| Compound | Symmetry | Case | Method | Remark | Work function Φ [eV] | experiment |
|---|---|---|---|---|---|---|
| FeCo | P-6m2 | (11-20) surface, 8.5 Å film | DFT (PBEsol) | doubtful | 4.57 | - |
| (110) nickel monosilicide surface | Pmmn, no. 59 | 6.6 Å thick | DFT-LDA | - | 4.97 | NiSi (Pnma): work function 4.82 eV |
| (110) intermetallic RuCuAl2 surface | Cmme, no. 67 | 8.7 Å thick | DFT (PBE) | - | 4.64 | - |
| intermetallic Au2Ag | - | (0001)-cut slab, ~14 Å thick ({111} of the parent cubic lattice), outermost Au replaced by Ni | DFT-LDA | - | 4.69 | - |
| (11-20) intermetallic AgIn surface | P-6m2, no. 187 | 7.9 Å thick | DFT (PBEsol) | - | 4.11 | - |
| (11-20) L11 PtCo surface | R-3m, no. 166 | 5.4 Å thick | DFT (PBE) | - | 4.87 | - |
| 1T-niobium diselenide | - | two-dimensional structure, thickness 1 layer | DFT-LDA | - | 5.19 | NbSe2 (P63/mmc): work function 5.9 eV |
| tungsten titanium silicide WTiSi2 | P-6m2, no. 187 | (010) surface plane, 8.9 Å thick | r2SCAN meta-GGA | - | 3.85 | - |
| ordered InSe0.5S0.5 | - | Sb-for-Se substitution (Sb_Se) in a sheet, with 25% antimony and -1.2% equibiaxial strain in the sheet plane | DFT (PBEsol) | doubtful | 5.63 | - |
| (010) ordered Sb2Se1.5Te1.5 surface | C2/m, no. 12 | 6.2 Å thick | DFT-LDA | - | 4.98 | - |
| (11-20) 211 MAX phase Nb2AlC surface | - | 6.2 Å thick | DFT (PBEsol) | - | 3.20 | - |
| (110) intermetallic TiTaRuCo surface | P4mm, no. 99 | 4.4 Å thick | DFT (PBE) | - | 4.28 | - |